{"formula": "Sn2Ge3C", "sg": "Cm", "xc": "HSE", "N(E) within ~0.4 eV of EF [states/eV per atom]": 0.112}
{"formula": "AgSi2As3", "sg": "Cc", "xc": "GGA-PBEsol", "ΘD (elastic) [K]": 301.8}
{"formula": "Ga5YLa4 (101)", "sg": "P4/mmm", "case": "14.4 Å slab", "xc": "HSE", "remark": "doubtful", "N(E) within ~0.2 eV of EF [states/eV per atom]": 0.431}
{"formula": "InAs", "sg": "P42/mnm", "case": "neutral vacancy on the In sublattice, 32-atom simulation cell, In-rich chemical potentials", "xc": "r2SCAN+D3(BJ)", "remark": "doubtful", "ΔEf [eV]": 3.9}
{"formula": "W4NbZr", "sg": "F-43m", "case": "neutral vacancy on the Zr sublattice, calculated in a cell of 24 atoms", "xc": "r²SCAN", "mean radial displacement of the defect's first coordination shell (positive outward) [angstrom]": -0.027, "maximum host-atom displacement [angstrom]": 0.028}
{"formula": "CdHg3Se3S", "sg": "R3m", "xc": "r²SCAN", "average volume per atom [Å3/atom]": 29}
{"formula": "FePdNi", "sg": "I4mm", "case": "(100) surface, 6.5 Å film", "xc": "GGA-PBEsol", "work function Φ [eV]": 4.4}
{"formula": "PdRh", "sg": "P3m1", "xc": "r²SCAN", "N(E) within ~0.2 eV of EF [states/eV per atom]": 1.673, "mean Fermi speed [10⁵ m/s]": 2.793}
{"formula": "Bi6LaCa", "sg": "P4/mmm", "case": "neutral vacancy on the Bi sublattice (next to 8 Bi and 4 La), calculated in a cell of 32 atoms", "xc": "LDA", "N(E) within ~0.4 eV of EF [states/eV per atom]": 0.574}
{"formula": "MgBaS2 (001)", "sg": "Pnma", "case": "20.7 Å slab", "xc": "r²SCAN", "IP [eV]": 5.9}
{"formula": "M-YTaO4", "sg": "C2/c", "case": "Pd substituting for Ta, 1 in 4", "xc": "GGA-PBEsol", "total spin moment ms of the cell [μ_B]": 1, "maximum site-projected spin moment [μ_B]": 0.272}
{"formula": "Ba7Sb4O", "sg": "C2/m", "xc": "SevenNet-l3i5 (machine-learned potential)", "K0 [GPa]": 18}
{"formula": "Pt4S6SeTe", "sg": "P3m1", "xc": "LDA", "N(E) within ~0.4 eV of EF [states/eV per atom]": 0.213}
{"formula": "MnAgBr3", "sg": "C2/m", "case": "substitutional Hg impurity at the Ag site, 25% Hg substitution", "xc": "PBEsol+DMFT", "largest long-lived d-shell local moment in the paramagnetic state [μ_B]": 4.863, "maximum instantaneous local moment of a d shell [μ_B]": 4.876}
{"formula": "GaAl5In2Te3SeS4", "sg": "Cm", "xc": "r2SCAN+D3(BJ)", "average volume per atom [Å3/atom]": 26}
{"formula": "TaWSe2Te2", "sg": "P3m1", "case": "S substituting for Se (site 2 of 4), 1 in 12", "xc": "r2SCAN+rVV10+SOC", "N(E) within ~0.4 eV of EF [states/eV per atom]": 0.377}
{"formula": "Hg4CdTe5", "sg": "I-4", "case": "substitutional Br impurity at the Te site (next to 4 Hg), 20% Br substitution", "xc": "HSE", "computed widest band gap in the vicinity of the Fermi level [eV]": 0.306, "computed gap between the highest occupied and lowest unoccupied levels [eV]": 0.000, "measured": "undoped Hg4CdTe5 (alloy, F-43m): band gap 0.15 eV (295 K, standard empirical value)"}
{"formula": "Au2Pd5Sb (100)", "sg": "I4/mmm", "case": "10.2 Å slab", "xc": "HSE", "remark": "doubtful: it includes the strain energy of another functional's geometry", "specific surface energy [J/m2]": 1.2}
{"formula": "CrFe8Ge3", "sg": "C2", "case": "far pair", "xc": "GGA-PBEsol", "N(E) within ~0.4 eV of EF [states/eV per atom]": 0.972, "DOS spin polarization near EF [%]": -8.18, "total spin moment ms of the cell [μ_B]": 32.54, "maximum site-projected spin moment [μ_B]": 2.134}
{"formula": "BiLa2O2", "sg": "I4/mmm", "case": "substitutional C impurity at the O site, substitution level 1/10", "xc": "GGA-PBEsol", "remark": "doubtful: this method may have relaxed the cell to another structure than the given one", "energy of substitution [eV]": 8.5}
{"formula": "ZnCuSrGe2 (100)", "sg": "P4/nmm", "case": "6.4 Å slab", "xc": "LDA", "remark": "doubtful", "N(E) within ~0.2 eV of EF [states/eV per atom]": 0.478}
{"formula": "Cu8Al3", "sg": "C2/m", "xc": "r2SCAN+SOC", "remark": "doubtful: it includes the strain energy of another functional's geometry", "E_f [eV/atom]": -0.2}
{"formula": "MnLaF5", "sg": "C2/c", "case": "neutral vacancy on the F sublattice (next to 1 La and 1 Mn), 28-atom cell, chemical potentials of the pure elements", "xc": "LDA", "remark": "not the ground state; doubtful: it includes the strain energy of another functional's geometry", "ΔEf [eV]": 6.5}
{"formula": "In3AsSb2", "sg": "P-4m2", "case": "substitutional Mg impurity at the In site (site 3 of 4), substitution level 1/12", "xc": "vdW-DF-cx", "remark": "doubtful: it includes the strain energy of another functional's geometry", "energy of substitution [eV]": -0.1}